Computed values

| Formula | Symmetry | experiment | Functional | Remark | Computed Eg [eV] |
|---|---|---|---|---|---|
| K4CdZnS4 | I222 | - | DD-RSH-CAM with spin-orbit coupling | - | 4.69 |
| FeSn2F7 | No. 63 | - | r2SCAN+U+rVV10 | - | 1.91 |
| Zr5S9Cl2 | No. 12 | - | DFT-HSE06 | - | 1.39 |
| Ce2Ti3O9 | No. 123 | - | r2SCAN+U | - | 0.56 |
| BaAu2SnS4 | No. 20 | - | HSEsol | - | 1.51 |
| Cs2CuSb | No. 63 | - | HSE06 with spin-orbit coupling | - | 1.82 |
| lithium magnesium germanate | No. 119 | Li2MgGeO4 (orthorhombic Pmn2_1, Pmn21): band gap = 5.47 eV (powder, 300 K, diffuse reflectance spectroscopy) | DFT-r2SCAN | - | 3.81 |
| Ca2BiO2(AsO4) | No. 36 | - | DFT-PBE | - | 3.31 |
| Cs2PdI4Br2 | No. 139 | - | DFT-HSE06 | - | 0.55 |
| TiNbC2 | No. 166 | - | DFT-r2SCAN | - | 0.00 |
| ZnRhF6 | No. 148 | - | DFT-HSE06 | - | 2.20 |
| NaGa2H7 | R-3c | - | DFT-HSE06 | - | 5.39 |
| Cs3TlF6 | No. 167 | - | DFT-HSE06 | - | 5.78 |
| Sc2Ti2O7 | No. 12 | - | DFT-HSE06 | - | 5.50 |
| Cs2PdI5Br | No. 42 | - | DFT-HSE06 | - | 0.93 |
| NaLaS2 | P63/mmc | - | DFT-HSE06 | - | 3.10 |
| magnesium metaborate | No. 5 | - | r2SCAN0 | - | 10.22 |
| BaTm2NiO5 | No. 71 | - | r2SCAN+U | 4f levels left out | 2.74 |
| NaPdAs | I4/mmm | - | DFT-r2SCAN | - | 0.00 |